DFT results

Q: What does PET-MAD-S 1.6 (machine-learned potential) give for ZrAl2 (zirconium dialuminide) in P6/mmm (-1.5% axial strain in the [1-100] direction)?
A: The volume is 18 Å³/atom.

Task: estimate the DFT-PBEsol result for Na2LiGaI4 in I4/mmm.
Answer: volume 31 Å³/atom

Q: What does PET-MAD-S 1.6+D3(BJ) (machine-learned potential) give for FrBrCl in C2/m (under 4 GPa pressure)?
A: The volume is 34 Å³/atom.

Task: estimate the DFT-r2SCAN result for BaMgAlSn2 in I-4m2.
Answer: volume 28 Å³/atom

Q: What does PET-OMat-S (machine-learned potential) give for Mn2InSbO6 in R3 (remark: not the ground state)?
A: The volume is 12 Å³/atom.

Task: estimate the DFT (LDA) result for Pt (platinum) in I4/mmm.
Answer: volume 15 Å³/atom
As measured, Pt (Fm-3m) has a volume of 15.08 Å³/atom (diffraction).

Task: estimate the PET-MAD-S 1.6+D3(BJ) (machine-learned potential) result for MgSe (magnesium selenide) in R3m (+1.6% axial strain in the [1-100] direction).
Answer: volume 26 Å³/atom

Task: estimate the r²SCAN+rVV10 result for Ni2Al in Cmc2_1.
Answer: volume 12 Å³/atom

Q: What does SCAN+rVV10 give for Mg3Zn2O5 in Immm (at 6 GPa)?
A: The volume is 9 Å³/atom.

Task: estimate the SevenNet-0 (machine-learned potential) result for ZrTa2Ti3 in P4/mmm (remark: doubtful: it relaxed to a cell whose proportions differ from the given one's by over 8%).
Answer: volume 18 Å³/atom

Q: What does DFT-HSE06 give for Rb2CdZnAs2 in P-6m2?
A: The volume is 31 Å³/atom.

Q: What does DFT-HSE06 give for cubic zirconium(IV) oxide in Fm-3m?
A: The volume is 11 Å³/atom.
In experiments on it, the volume is 11.34 Å³/atom (diffraction).

Q: What does DFT-r2SCAN give for GaAl2P3 in I-4m2 (+2.4% axial strain in the [001] direction)?
A: The volume is 21 Å³/atom.

Task: estimate the DFT-PBEsol result for Fr2MgH4 in I4/mmm.
Answer: volume 20 Å³/atom

Q: What does r²SCAN50+SOC give for Li3CuCl4 in R3m?
A: The volume is 20 Å³/atom.

Task: estimate the DFT-PBEsol result for SrHfO3 (strontium hafnium oxide) in R-3c.
Answer: volume 14 Å³/atom

Q: What does DFT-r2SCAN give for KIBr2 in P6_3/mmc?
A: The volume is 49 Å³/atom.

Task: estimate the DFT (LDA) result for Rb2Li2ZrTe4 in C222.
Answer: volume 33 Å³/atom

Q: What does DFT-PBEsol give for MgWRh2 in Cmmm?
A: The volume is 15 Å³/atom.

Q: What does GFN1-xTB (tight binding) give for wurtzite SiGe in P6_3mc?
A: The volume is 23 Å³/atom.

Task: estimate the DFT-HSE06 result for Ca2O5I in C2.
Answer: volume 16 Å³/atom

Task: estimate the DFT-r2SCAN result for Ca2ZrTiO6 in C2/m.
Answer: volume 12 Å³/atom

Q: What does WC give for CaAgBi in P6_3mc?
A: The volume is 26 Å³/atom.

Task: estimate the GFN1-xTB (tight binding) result for C9Si in R3m.
Answer: volume 7 Å³/atom

Q: What does DFT-r2SCAN give for Cr3Si-type V3Ni?
A: The volume is 12 Å³/atom.

Task: estimate the DFT-PBEsol result for Ba4SeS3I4 in C2.
Answer: volume 36 Å³/atom

Task: estimate the DFT-PBEsol result for YIrGa5 in P4/mmm.
Answer: volume 18 Å³/atom

Task: estimate the MS-PBEl result for Na2InGaS4 in I-4.
Answer: volume 26 Å³/atom

Task: estimate the r²SCAN+D3(BJ) result for Hf2TiS2Se4 in P3m1.
Answer: volume 23 Å³/atom

Q: What does DFT-r2SCAN give for Mg3Cd2O5 in I4/mmm?
A: The volume is 11 Å³/atom.

Task: estimate the MS2 result for CaMg2NP in P4/mmm.
Answer: volume 16 Å³/atom

Q: What does rMS-RPBEl give for SrMg5Bi4 in P-3m1?
A: The volume is 31 Å³/atom.